We ran HSE06 on bromine replacing oxygen (2-fold site) in ZnMoO₄ (zinc molybdate) (space group No. 13) (1 in 16) and found that its computed widest gap in the density of states around EF is 2.261 eV, its computed highest occupied to lowest unoccupied eigenvalue gap is 2.261 eV and its M_tot per cell is 1 μB. Experimentally, ZnMoO4 (P2/c) has an optical gap of 3.17 eV (at an unstated temperature, by optical absorption, on a powder of microcrystals).

When a neutral Hg vacancy (site 3 of 4) in Mg2Hg4Se3Te3 (space group P1) (36-atom cell) is calculated with OFR2, the computed widest gap in the density of states around EF is 0.232 eV and the computed highest occupied to lowest unoccupied eigenvalue gap is 0.000 eV.

We ran MN15 on silicon replacing arsenic in InGa₃P₃As (space group No. 160) (1 in 4) (remark: doubtful) and found that its computed widest gap in the density of states around EF is 0.631 eV, its M_tot per cell is 0.000 μB and its maximum site-projected spin moment is 0.000 μB.

We ran HSE06 on oxygen replacing sulfur (site 1 of 3) in LiBa₂GaS₄ (space group No. 11) (1 in 16) and found that its computed widest gap in the density of states around EF is 3.222 eV and its computed highest occupied to lowest unoccupied eigenvalue gap is 3.222 eV. Measurements on undoped LiBa2GaS4 (P21/m) find a band gap of 3.54 eV (diffuse reflectance).